DFT results

SCAN+rVV10 run on orthorhombic BeCd₄SSe₄ in No. 44 finished: formation enthalpy = -0.69 eV atom⁻¹
RS-DDH run on rhombohedral Cs₂SnS₂O₈ in No. 166 finished: calculated smallest valence-to-conduction band gap at the same k-point = 6.678 eV
evGW0@r2SCAN run on triclinic rubidium tribromide (RbBr₃) in No. 2 finished: calculated energy gap = 4.28 eV
DFT-PBEsol run on hexagonal TaWCN in No. 187 (remark: without LO-TO splitting) finished: highest-frequency Γ mode without LO–TO splitting = 743 cm-1
DD-r2SCANH run on trigonal Bi₄Sb₂S₃ in No. 164, (0001)-plane biaxial strain: +2.25%, cell clamped out of plane finished: calculated smallest valence-to-conduction band gap at the same k-point = 0.831 eV
DFT-r2SCAN run on tetragonal Ta-W-Ti compound TaW₂Ti₂ in No. 139, constrained to the TaW₂Mo₂ lattice finished: ρ0λ along c = 11.79 10⁻¹⁶ Ω m²
DFT-PBEsol run on monoclinic Ta-Nb-Ru-Pt compound TaNb₂Ru₆Pt₃ in No. 12 finished: N(E) within ~0.4 eV of EF = 0.729 states/eV per atom, VRH shear modulus G = 175.5 GPa, Hill-averaged Young's modulus = 441.5 GPa, Γ-point frequency of the computational cell's topmost phonon branch = 235.3 cm-1, ΔH_mix relative to NbRu₂Pt (P4/mmm) and TaRu₂Pt (P4/mmm) = 0.007 meV/atom, ν (Hill average) = 0.258
DFT-r2SCAN run on rhombohedral ordered Al₂Si₀.₅Ge₁.₅O₇ in No. 166 finished: formation enthalpy = -2.32 eV atom⁻¹
DFT-PBEsol run on Cd4SnSiO8 in F-43m finished: cell volume per atom = 12.7 Å3/atom
DFT-HSE06 run on monoclinic ordered Cu₂Si₀.₅Ge₀.₅S₃ in No. 8 finished: calculated smallest valence-to-conduction band gap at the same k-point = 0.841 eV
DFT (LDA) run on WMoC2 in Amm2 (remark: doubtful: it includes the strain energy of another functional's geometry) finished: formation enthalpy = -0.25 eV atom⁻¹
HSE12 run on trigonal ordered CsLaS₀.₅Se₁.₅ in No. 156, (0001) in-plane biaxial strain of +0.75% finished: calculated smallest valence-to-conduction band gap at the same k-point = 3.703 eV
DFT-PBEsol run on Hf2WNi in P4/mmm, on the lattice of Ti2WNi finished: N(E) within ~0.2 eV of EF = 0.757 states/eV per atom, mean Fermi speed = 4.045 10⁵ m/s
SCAN run on Li3Tl in Fm-3m finished: cell volume per atom = 17.7 Å3/atom [expt.: volume = 18.55 Å³/atom (diffraction)]
rev-vdW-DF2 run on trigonal ordered Ti₀.₅Zr₀.₅Se₂ in No. 164 finished: cell volume per atom = 23.6 Å3/atom [expt.: Ti0.5Zr0.5Se2 (P2/m): volume = 23.13 Å³/atom (diffraction)]
optB88-vdW run on SnSiO4 in I-4, at 5 GPa finished: cell volume per atom = 13.3 Å3/atom
AM05 run on monoclinic Co-Fe-Cu compound CoFe₂Cu₂ in No. 10 (remark: doubtful: it includes the strain energy of another functional's geometry) finished: formation enthalpy = 0.14 eV atom⁻¹
DFT-r2SCAN run on orthorhombic calcium platinum silver germanide (CaPtAgGe₂) in No. 22, constrained to the SrPtAgGe₂ lattice finished: wavenumber of the lowest-lying optical phonon at the Brillouin zone centre (negative if imaginary) = 27.57 cm-1
DFT-r2SCAN run on Mg7S3Te4 in Imm2 (remark: without LO-TO splitting) finished: highest-frequency Γ mode without LO–TO splitting = 361 cm-1
TASK run on trigonal CsNaSeF₆ in No. 149 finished: calculated energy gap = 5.58 eV
DFT-HSE06 run on δ-Al3Ni2 in P-3m1, -3% uniaxial strain along [11-20] finished: N(E) within ~0.2 eV of EF = 0.203 states/eV per atom, strain energy Es = 8.529 meV/atom, uniaxial stress (+ tensile, − compressive) = -6.902 GPa
MACE-MPA-0 (machine-learned potential) run on BeCd2O3 in Imm2 finished: formation enthalpy = -1.59 eV atom⁻¹
DFT (LDA) run on orthorhombic Ag-Cu-Al compound AgCu₃Al₄ in No. 65 (remark: doubtful: it includes the strain energy of another functional's geometry) finished: formation enthalpy = -0.13 eV atom⁻¹
DFT-PBEsol run on Ba2Hf3S8 in C2/m finished: cell volume per atom = 26.4 Å3/atom